ordered Ga0.5Al0.5P (P-4m2), under an applied pressure of 1.5 GPa / PET-MAD-S 1.6 (machine-learned potential) / direction-averaged lattice contribution to the thermal conductivity at 300 K: 51.94 W/m-K / basal-plane (⊥ c) lattice thermal conductivity at T = 300 K: 56.89 W/m-K / lattice thermal conductivity κL along c at 300 K: 42.02 W/m-K / average lattice thermal conductivity of the isotopically pure crystal at 300 K: 53.46 W/m-K
ordered In0.6Al0.4Sb (I-4m2) / HSE06 hybrid DFT / calculated direct band gap: 0.966 eV
Au2S (Pn-3m), under an applied pressure of 4 GPa / QSGW / calculated band gap: 3.79 eV
TiAlCu2 (P4/nmm) / EAM (force field) (remark: doubtful: it relaxed to a cell whose proportions differ from the given one's by over 8%) / atomic volume: 14.6 Å^3/atom; vs measured: TiAlCu2 (Fm-3m): volume 13.66 Å³/atom (diffraction)
V2AuCuO6 (R3) / DFT-LDA (remark: doubtful: it includes the strain energy of another functional's geometry) / ΔE_mix vs. R-3 CuVO3 and R-3 AuVO3: 50.88 meV atom⁻¹
AuNbZr2 (P4/mmm) / r2SCAN meta-GGA (remark: without LO-TO splitting) / highest-frequency Γ mode without LO–TO splitting: 198 1/cm
MgSi2 (R-3m) / DFT (PBEsol) / atomic volume: 19.0 Å^3/atom
ordered HgSe0.75Te0.25 (Cm) / DFT (PBEsol) / theoretical density: 8.013 g/cm^3 / average nearest-neighbor distance: 2.672 Å / a: 16.29 Å / cell parameter along the b axis: 4.406 Å / c lattice constant: 7.615 Å / β angle of the conventional unit cell: 117.8 °
In2BaTe2Se2 (C2) / r2SCAN meta-GGA / calculated band gap: 1.82 eV
W4Ta (R-3m), +2% (11-20) biaxial strain, out-of-plane dimension fixed / PET-OMAD-S (machine-learned potential) / E(ε) − E(0): 23.40 meV atom⁻¹ / average in-plane stress (tensile positive): 11.21 GPa
GeSiC2 (P-6m2), at 4.5 GPa / PBEsol+D3 / calculated band gap: 0.75 eV
Al2Ga2P3Sb (P3m1) / GFN1-xTB (tight binding) / atomic volume: 23.0 Å^3/atom
PdOsAs (F-43m) / SOGGA / atomic volume: 15.6 Å^3/atom
RhLiNa2Cl6 (R3), uniaxial [0001] strain of +1.6% / DFT (PBEsol) / E(ε) − E(0): 0.357 meV atom⁻¹ / σ (uniaxial, tension positive): 0.302 GPa
Zn3Ni3Si (R-3m) / vdW-DF-C09 / atomic volume: 12.4 Å^3/atom
SnBa2OS3 (Immm) / PBEsol+U / atomic volume: 23.7 Å^3/atom
NbW4Mo (P-1) / HSE06 hybrid DFT / atomic volume: 16.0 Å^3/atom
ZnCaGe (Cmcm) / HISS / calculated band gap: 0.00 eV
BeS (P-3m1), biaxial ε∥ = -1%, (0001) plane / DD-PBE0 / calculated direct band gap: 6.526 eV
Zn2MgSSe2 (Imm2) / DFT (PBEsol) / formation enthalpy: -0.89 eV per atom
W3P2N (R32) / PET-OMAD-S (machine-learned potential) / B0: 273 GPa
Ru2FeNb9 (C2/m) / r2SCAN meta-GGA / atomic volume: 16.5 Å^3/atom
AlHfNb (Imma) / PET-OMat-S (machine-learned potential) (remark: doubtful: it relaxed to a cell whose proportions differ from the given one's by over 8%) / B0: 113 GPa
ordered AlAs0.75Sb0.25 (Pmm2), under an applied pressure of 6 GPa / DFT (PBEsol) / atomic volume: 22.6 Å^3/atom
Sn4PbS5 (R-3m) / MACE-MPA-0 (machine-learned potential) / C44: 34.48 GPa / ν (Hill average): 0.327 / polycrystalline longitudinal elastic wave velocity vl: 3.919 km/s / vt (polycrystal): 1.989 km/s / elastic Debye temperature θD: 225.4 K
MgCdPt2In2 (P-4m2), -2% biaxial strain in the (001) plane / DFT (PBEsol) / lowest optical-branch frequency at the BZ center (negative for an imaginary mode): 76.06 1/cm
Ag3Zn4 (I4/mmm) / DFT (PBEsol) / lowest optical-branch frequency at the BZ center (negative for an imaginary mode): 52.38 1/cm
SnGa6ZnN8 (P-42m) / DFT (PBEsol) (remark: without LO-TO splitting) / highest-frequency Γ mode without LO–TO splitting: 709 1/cm
ordered Mg0.5Hg0.5Se (I-42d), uniaxial [001] strain of -1% / DFT-LDA / E(ε) − E(0): 0.187 meV atom⁻¹ / σ (uniaxial, tension positive): -0.208 GPa
SiN2 (Pa-3), uniaxial [111] strain of -2% / HSE06+BSE / n_BSE(589 nm): 2.314
orthorhombic Cu2ZnSiS4 / r2SCAN meta-GGA / a: 7.312 Å / cell parameter along the b axis: 6.410 Å / c lattice constant: 6.115 Å / theoretical density: 4.042 g/cm^3 / average nearest-neighbor distance: 2.199 Å; vs measured: a = 7.437, b = 6.4, c = 6.139 Å (single crystal, 296 K, single-crystal X-ray diffraction, on the paper's own axes), density 3.964 g/cm³ (orthorhombic, calculated from X-ray cell)
Sn5PbTe6 (C2/m) / TPSS (remark: doubtful: it includes the strain energy of another functional's geometry) / formation enthalpy: -0.33 eV per atom